Calculated properties

With HSE06, we obtain for Sr2AlAsO6 in Fm-3m (+2% uniaxial strain along [111], other dimensions held) a calculated E_g (direct) of 3.031 eV.

Calculations on Zn3S2Se in P3m1 (+1.5% biaxial strain in the (0001) plane) with PET-OMAD-S+D3(BJ) (machine-learned potential) yield a cell volume per atom of 20.0 Å³ per atom.

Calculations on ZrGeSb in P4/nmm with HISS yield a cell volume per atom of 20.7 Å³ per atom.

Calculations on TiRhAs in F-43m with OFR2 yield a m_h* (harmonic average over directions) of 0.567 m0.

Calculations on stannite-type Cu2ZnSnS4 with HSE06 yield a calculated energy gap of 1.26 eV.

With PBEsol+SOC, we obtain for Mg2BN2I in C2/c (remark: doubtful) a m_h* (harmonic average over directions) of 1.513 m0.

Calculations on Fr2NaGaF6 in Fm-3m with RS-DDH+SOC yield a calculated energy gap of 9.33 eV.

Calculations on La4Te3SeCl4 in Fmm2 with rVV10 (remark: doubtful) yield a conduction-band effective mass of 1.40 m0.

Calculations on HfZr3C2As2 in P3m1 with MACE-MPA-0 (machine-learned potential) yield a bulk modulus K of 140 GPa.

With PBEsol on HSE06 bands with spin–orbit coupling, we obtain for Ge2Si in P-3m1 (-1.5% biaxial strain in the (0001) plane) a μ_e,⊥(300 K) along the strain-plane normal of 1102 cm²/(V s).

Calculations on wurtzite SiC (+1.5% biaxial strain in the (11-20) plane) with r2SCAN+rVV10 yield a cell volume per atom of 10.6 Å³ per atom. Experimentally, unstrained SiC (P63mc) has a volume of 10.34 Å³/atom (diffraction).

With HSE06, we obtain for MoN2 in P-6m2 (-3% biaxial strain in the (0001) plane) a calculated energy gap of 1.50 eV.